Calculated properties

compound; symmetry; experiment; functional; remark; total magnetic moment per atom [μ_B/atom]
L10 FePt; P4/mmm; net moment = 1.7 μB/atom; HSEsol; -; 1.84
cubic TlMnCl3; -; -; LAK; in its own antiferromagnetic order; 0.00
KFeO2; Pbca; -; vdW-DF2; in its own antiferromagnetic order; 0.00
CuFeSe2; P-42m; -; LAK; in its own antiferromagnetic order; 0.00
rutile CoF2; -; -; r²SCAN-L; in its own antiferromagnetic order; 0.00
alpha-NiS; P63/mmc; -; vdW-DF3-opt2; -; 0.00
monoclinic WO2; P21/c; -; PBEsol; -; 0.00
CoS2; Pa-3; saturation moment per atom = 0.3 μB (cubic pyrite); rVV10; -; 0.33
HfAu2; I4/mmm; -; rVV10; -; 0.00
RbOs2O6; Fd-3m; -; optB86b-vdW; -; 0.00
LaV2Al20; Fd-3m; -; HSE06; -; 0.00
BaMnF4; Cmc21; -; optB86b-vdW; in its own antiferromagnetic order; 0.00
D022 VNi3; I4/mmm; -; rVV10; -; 0.00
Fe2BP3O12; P63/m; -; PBE+U; in its own antiferromagnetic order; 0.00
alpha-Fe2O3; R-3c; saturation moment per atom = 0.002 μB (α (hematite), in a saturating field, along perpendicular to [111], weak ferromagnetic moment of canted antiferromagnet); revPBE; in its own antiferromagnetic order; 0.00
modified-fluorite RuO2; -; -; rev-vdW-DF2; -; 0.00